delafossite CuInO2 (R-3m, no. 166), +1.6% biaxial strain in the (11-20) plane, other dimensions held by DFT (PBEsol) (remark: without LO-TO splitting) -> top optical phonon 617 cm-1; vs experiment: unstrained CuInO2 (3-layer polytype, R-3m): highest zone-centre phonon 678 cm⁻¹ (powder, Raman)